According to r2SCAN meta-GGA, Ca2WN3 (P-1) has a first-order pressure coefficient of the electronic gap of -2.9 meV/GPa, a theoretical hydrostatic deformation potential of the gap (dE_g/dlnV) of 0.25 eV, a theoretical rate of change of the minimum vertical gap with the natural logarithm of volume of 0.47 eV and an inverse volume compressibility of 87.7 GPa.
According to r²SCAN+U, FeIn₂O₄ (I4₁/amd, no. 141) has an EFG Vzz (O) of 1.76 ×10²¹ V/m², a quadrupole asymmetry parameter for oxygen of 0.52, an O quadrupolar coupling magnitude of 1.09 MHz and a highest pure quadrupole resonance frequency of oxygen of 0.312 MHz.
At the r2SCAN meta-GGA level, La₂RuSn₂ (C2/m, no. 12) shows a formation energy per atom of -0.7 eV per atom.
According to r²SCAN+rVV10 shifted to the HSE06 gap, CeK₂Se₄Sr (P2/m, no. 10) has a long-wavelength limit of the optical refractive index n∞ of 2.28, a clamped-ion dielectric permittivity ε(∞) of 5.18, an index of refraction at 589 nm of 2.68, a long-wavelength Δn of 0.218, a double refraction for 589 nm light of 0.502 and an absorption threshold for vertical transitions at α = 1 μm⁻¹ of 2.09 eV.
At the r2SCAN meta-GGA level, BiCs₂Tl₃ (C2/c, no. 15) shows a V/N of 45 A^3/atom.
According to r²SCAN+rVV10 shifted to the HSE06 gap, Rb4CuAgP2 (C2/m) has a theoretical offset of the absorption onset above the band gap of 0.41 eV, an absorption threshold for vertical transitions at α = 10 μm⁻¹ of 2.59 eV, a direct contribution to the absorption coefficient at 589 nm of 0.49 per μm and a η_max of an ideal 0.5 μm thick solar cell (direct transitions only) of 17.8 %.
According to r2SCAN meta-GGA, Ge₇Ni₄Ti₄ (I4/mmm, no. 139) has a reflectivity for light of wavelength 450 nm of 47 %, a reflectivity for light of wavelength 550 nm of 47 %, a reflectivity for light of wavelength 633 nm of 49 % and a reflectivity for light of wavelength 650 nm of 50 %.
According to r2SCAN meta-GGA, U2OsC2 (I4/mmm) has a largest sphere-integrated spin magnetisation of 0.90 Bohr magnetons.
At the r2SCAN meta-GGA level, SmAgAs2 (Pnma) shows an EFG Vzz (Ag) of 0.13 ×10²¹ V/m² and a quadrupole asymmetry parameter for silver of 0.42.
At the r2SCAN meta-GGA level, Y3FeGa3Sn2 (P-62m) shows a 4d orbital population per Y atom (occupied states) of 2.1, an occupied Y 4d band center relative to the Fermi level of -2.30 eV, a 3d orbital population per Fe atom (occupied states) of 6.8, an occupied Fe 3d band center relative to the Fermi level of -1.87 eV, a 4s orbital population per Ga atom (occupied states) of 1.1 and an occupied Ga 4s band center relative to the Fermi level of -6.50 eV.
According to r2SCAN meta-GGA, AgS₃ScSr (P2₁/m, no. 11) has a minimum Ag–S interatomic distance of 2.48 Å, a minimum Sc–S interatomic distance of 2.58 Å and a minimum Sr–S interatomic distance of 2.99 Å.
According to r2SCAN meta-GGA, Mg4Ag (I4/m) has a DOS at the Fermi level of 0.29 per eV per atom.
At the r²SCAN+rVV10 level, C4H12N6O3 (P-1) shows a 44 component of the elastic stiffness tensor in Voigt notation of 9.8 GPa, a 55 component of the elastic stiffness tensor in Voigt notation of 8.1 GPa, a 66 component of the elastic stiffness tensor in Voigt notation of 6.6 GPa, a 14 component of the elastic stiffness tensor in Voigt notation of 0.6 GPa, a 15 component of the elastic stiffness tensor in Voigt notation of 2.0 GPa and a 16 component of the elastic stiffness tensor in Voigt notation of -1.7 GPa.
According to r²SCAN shifted to the HSE06 gap + SOC, ordered Rb₀.₅Na₀.₅I (R-3m, no. 166) has a long-wavelength limit of the optical refractive index n∞ of 1.78, a clamped-ion dielectric permittivity ε(∞) of 3.15, an index of refraction at 589 nm of 1.82, a long-wavelength Δn of 0.008, a double refraction for 589 nm light of 0.009 and an Abbe's number of 25.
According to r²SCAN+rVV10, C₄H₄ILiO₅ (P2₁/c, no. 14) has an electron effective mass parallel to the layers of 3.4 mₑ, a me* (DOS) of 4.8 mₑ, an effective density of states at the conduction band edge at 300 K of 2.6e+20 cm⁻³, an energy of the next conduction band above the lowest one of 0.00 eV, an effective mass of holes of 3.2 mₑ and an in-plane mh* of 8.0 mₑ.
According to r²SCAN+rVV10, Na₃PrTe₆Y₂ (C2/m, no. 12) has a me* (DOS) of 1.3 mₑ, an effective density of states at the conduction band edge at 300 K of 3.5e+19 cm⁻³, an energy of the next conduction band above the lowest one of 0.25 eV, an effective mass of holes of 0.57 mₑ, a mh* (DOS) of 1.1 mₑ and an effective valence band density of states (300 K) of 2.8e+19 cm⁻³.
At the GW (G0W0 from r²SCAN) level, PdSe2 (P21/c) shows a theoretical energy band gap of 0.9 eV. Experimentally, PdSe2 (distorted pyrite-type orthorhombic, Pbca) has a band gap of 0.4 eV.
At the r2SCAN meta-GGA level, AlFe₂Zn (P4/mmm, no. 123) (remark: elastically unstable) shows a theoretical density of 6.66 g/cc.
According to r2SCAN meta-GGA, CaF₂ (P-62m, no. 189) has a V/N of 12 A^3/atom. Experimentally, CaF2 (Fm-3m) has a volume of 13.59 Å³/atom (diffraction).
At the r2SCAN meta-GGA level, Pt2MnAl (P4/mmm) shows a formation energy per atom of -0.9 eV per atom.
At the r2SCAN meta-GGA level, Ca₃Fe₂Sn₇ (Cmmm, no. 65) shows a V/N of 25 A^3/atom.
According to r2SCAN meta-GGA, CaNbRu₂ (P4/mmm, no. 123) has a formation energy per atom of -0.1 eV per atom.
According to r2SCAN meta-GGA, MnPt₂Ti (Pmmm, no. 47) has a theoretical SOC-corrected band gap of 0.00 eV.
At the r²SCAN+rVV10 level, Ba₇InO₂Sb₂ (I4/mmm, no. 139) shows a magnitude of the spin contribution to the indium magnetic moment in the presence of SOC of 0.26 Bohr magnetons.